Simulation summary

formula, symmetry, system, measured, theory, remark, average volume per atom [Å³ per atom]
SiSn, "Fm-3m, No. 225", -, -, GFN1-xTB (tight binding), -, 19.6
Mo₂Co, "Fm-3m, No. 225", -, -, AM05, -, 15.1
Cu₂ScAlO₄, "C2/m, No. 12", [010] axis strained uniaxially by -1%, -, PET-OMat-S+D3(BJ) (machine-learned potential), -, 11.3
PbVP₂O₈, "C2/c, No. 15", -, -, PBE+U, -, 13.6
zinc-blende SiGe, -, "(001) biaxial strain, ε = -2.25%", -, WC, -, 20.6
AlBNP, "P-6m2, No. 187", "(0001) biaxial strain, ε = +1.5%", -, PBE+D3, -, 15.1
NaLaSn₂O₆, "I-42m, No. 121", -, -, PBEsol, -, 12.9
HfTe₂, "P-3m1, No. 164", at 8 GPa, -, r2SCAN+rVV10, -, 25.9
ScTaInC, "P3m1, No. 156", "P3m1 ordering, 17% unlike pairs", -, PBE, -, 17.0
cubic diamond (C), -, at 1.5 GPa, C (Fd-3m) at ambient pressure: volume = 5.67 Å³/atom (diffraction), LDA, -, 5.5
Rh₅B₄, "P6₃/mmc, No. 194", at 15 GPa, Rh5B4 (P63/mmc) at ambient pressure: volume = 10.72 Å³/atom (diffraction), r²SCAN, -, 10.3
Al3P2As, P3m1, -, -, PBEsol, -, 21.3
C40 MoSi₂, -, "(0001) biaxial strain, ε = +2%", unstrained MoSi2 (I4/mmm): volume = 13.42 Å³/atom (diffraction), PBE, -, 14.0
L12 Ag₃In, -, [001] axis strained uniaxially by +1%, unstrained Ag3In (Pm-3m): volume = 17.79 Å³/atom (diffraction), PBE, "doubtful: the k-mesh, or the interpolation on it, may be too coarse", 19.0
Hf₂MoCN₂, "P3m1, No. 156", "(0001) biaxial strain, ε = -0.5%", -, PBE+rVV10L, -, 11.3
TiNbRu2, P4/mmm, -2.25% uniaxial strain along [110], -, r²SCAN, -, 15.0
AlW2Mo3, Pm, -1% biaxial strain in the (100) plane, -, r²SCAN, -, 15.4
MoMn, R-3m, -, -, PBE, not the ground state, 14.0
hcp Pd, P63/mmc, -, Pd (Fm-3m): volume = 14.75 Å³/atom (diffraction), GFN1-xTB (tight binding), -, 15.9
TiPtSiGe, "Pmc2₁, No. 26", -, -, PET-OMAD-S (machine-learned potential), doubtful: it relaxed to a cell whose proportions differ from the given one's by over 8%, 15.4
SnGeO₄, "P-42₁m, No. 113", -, -, PBEsol, -, 10.8
MnZn₃, "P4/mmm, No. 123", "(001) biaxial strain, ε = -0.8%", unstrained MnZn3 (Pm-3m): volume = 14.38 Å³/atom (diffraction), PBEsol, -, 12.9
TiReS₂Se₂, "P-6m2, No. 187", -, -, LDA, -, 18.5
Ga4TeSe2S, P3m1, -, -, PET-MAD-S 1.6+D3(BJ) (machine-learned potential), -, 24.9
LiBeAs, "P6₃/mmc, No. 194", -, LiBeAs (P4/nmm): volume = 14.57 Å³/atom (diffraction), PBE, -, 15.7
LiNiP2O7, C2, +0.8% biaxial strain in the (100) plane, -, PBEsol, -, 10.0
Ca₂AuAs, "Fm-3m, No. 225", "(110) biaxial strain, ε = -1.5%", -, CHGNet 0.3.0 (machine-learned potential), -, 24.0
Sn₃Si₇C₂, "P3m1, No. 156", at 6 GPa, -, PET-OMAD-S (machine-learned potential), -, 19.4
Li2SrSnS4, I-42m, -, "volume = 21.94 Å³/atom (296 K, diffraction)", r²SCAN, -, 22.4
Cd₄SSe₂Te, "Pmm2, No. 25", -, -, PW91, -, 30.6
TaMoSe₄, "Pmmn, No. 59", "(010) biaxial strain, ε = +1.5%", -, PBE+D3(BJ), -, 20.9
CaGaAl₂As, "P3m1, No. 156", [0001] axis strained uniaxially by -2%, -, PET-OMAD-S (machine-learned potential), -, 21.1